{"compound": "La2AgCu", "space_group": "#26", "method": "r2SCAN", "formation energy [eV atom⁻¹]": -0.21}
{"compound": "Fe2Pd6Au", "space_group": "#69", "method": "PBEsol", "formation energy [eV atom⁻¹]": -0.07}
{"compound": "NiCu2Zn3", "space_group": "P4/mmm", "method": "MS1", "remark": "doubtful: it includes the strain energy of another functional's geometry", "formation energy [eV atom⁻¹]": -0.14}
{"compound": "Y4Pt6ZnPdCd4", "space_group": "#8", "method": "vdW-DF2", "remark": "doubtful: it includes the strain energy of another functional's geometry", "formation energy [eV atom⁻¹]": -0.80}
{"compound": "LuBiO4", "space_group": "#88", "method": "AM05", "remark": "doubtful: it includes the strain energy of another functional's geometry", "formation energy [eV atom⁻¹]": -1.92}
{"compound": "ordered ZnSiP0.5As1.5", "space_group": "#5", "method": "PBEsol", "formation energy [eV atom⁻¹]": -0.20}
{"compound": "Cu4ZnAl", "space_group": "C2/m", "method": "PBEsol", "formation energy [eV atom⁻¹]": -0.15}
{"compound": "Ba2GeO4", "space_group": "#139", "method": "PBEsol", "formation energy [eV atom⁻¹]": -2.46}
{"compound": "Ag6AsPS6", "space_group": "#146", "method": "AM05", "remark": "doubtful: it includes the strain energy of another functional's geometry", "formation energy [eV atom⁻¹]": -0.04}
{"compound": "TiMo2Si6", "space_group": "#21", "method": "r2SCAN-L", "remark": "doubtful: it includes the strain energy of another functional's geometry", "formation energy [eV atom⁻¹]": -0.36}
{"compound": "alpha-USi2", "method": "optB86b-vdW", "remark": "doubtful: it includes the strain energy of another functional's geometry", "formation energy [eV atom⁻¹]": -0.28, "expt.": "formation enthalpy = -128.1 kJ/mol (tellurium reaction calorimetry)"}
{"compound": "Cu2CrS4", "space_group": "#121", "method": "r2SCAN-L", "remark": "doubtful: it includes the strain energy of another functional's geometry", "formation energy [eV atom⁻¹]": -0.46}